DFT results

[DFT-PBEsol] Ba6AuInN2 in Cm: V/N = 33 Å³/atom
[hybrid DFT (HSE06)] Rh2O3 in R-3c: V/N = 10 Å³/atom
[r2SCAN+rVV10] ZrTe in P4/nmm: V/N = 25 Å³/atom [observed: ZrTe (P-6m2): volume = 23.68 Å³/atom (diffraction)]
[DFT (r2SCAN)] BaAg in Pnma: V/N = 36 Å³/atom [observed: volume = 35.86 Å³/atom (diffraction)]
[DFT (r2SCAN)] CrP2 in Pnnm: V/N = 15 Å³/atom
[DFT (r2SCAN)] SrAgO2 in P4/mmm: V/N = 15 Å³/atom
[DFT (r2SCAN)] TiCrH3 in R3m: V/N = 8 Å³/atom
[DFT (r2SCAN)] Li3AgH in P4/mmm: V/N = 13 Å³/atom
[DFT (r2SCAN)] Y2Rh3GeH2 in R-3m: V/N = 14 Å³/atom
[DFT (r2SCAN)] ZrHCl in R-3m: V/N = 16 Å³/atom
[hybrid DFT (HSE06)] Rb2Ti6O13 in C2/m: V/N = 16 Å³/atom
[DFT (r2SCAN)] La4NiN4 in I4/mmm: V/N = 18 Å³/atom
[DFT (r2SCAN)] La4Pt2Au in C2/c: V/N = 29 Å³/atom
[r2SCAN+rVV10] LiNbRhGa in F-43m: V/N = 14 Å³/atom
[r2SCAN+rVV10] NaAl2Se3I in Cm: V/N = 29 Å³/atom
[DFT (r2SCAN)] Yb4Rh7Ge6 in Im-3m: V/N = 17 Å³/atom [observed: volume = 16.53 Å³/atom (diffraction)]
[DFT (r2SCAN)] MgHf in P4/nmm: V/N = 22 Å³/atom
[DFT (r2SCAN)] Hf2Zr2Nb3H in I-4m2: V/N = 19 Å³/atom
[DFT (r2SCAN)] ThPtIn in P-62m: V/N = 23 Å³/atom
[DFT (r2SCAN)] ZnGeTe2 in P3m1: V/N = 29 Å³/atom
[r2SCAN+D3] XeCl2 in P42/mnm: V/N = 48 Å³/atom
[DFT (r2SCAN)] Lu2RhIn8 in P4/mmm: V/N = 23 Å³/atom
[DFT (r2SCAN)] RbZr3C2O2 in P3m1: V/N = 14 Å³/atom
[r2SCAN+rVV10] PtSeS in R3m: V/N = 21 Å³/atom
[DFT (r2SCAN)] LiAgPdCl6 in P312: V/N = 21 Å³/atom
[DFT (r2SCAN)] ErTaO4 in I41/amd: V/N = 14 Å³/atom [observed: ErTaO4 (P2/c): volume = 12.17 Å³/atom (diffraction)]
[r2SCAN+rVV10] rock salt MgS: V/N = 17 Å³/atom [observed: volume = 17.61 Å³/atom (diffraction)]
[r2SCAN+rVV10] InGeSe3 in R-3: V/N = 26 Å³/atom
[DFT (r2SCAN)] ScTa3C4 in Pm-3m: V/N = 11 Å³/atom
[DFT (r2SCAN)] post-perovskite CaSnO3: V/N = 12 Å³/atom [observed: CaSnO3 (Pm-3m): volume = 10.97 Å³/atom (diffraction)]
[DFT (r2SCAN)] NaZnP in P63/mmc: V/N = 20 Å³/atom
[DFT (r2SCAN)] Ra3PbO in Pm-3m: V/N = 37 Å³/atom